DFT results

lacunar spinel Mo4GaS8 in No. 216 was studied in SevenNet-0 (machine-learned potential), where its mean atomic volume equals 18.2 Å^3/atom. In the lab, it shows a volume of 17.77 Å³/atom (diffraction).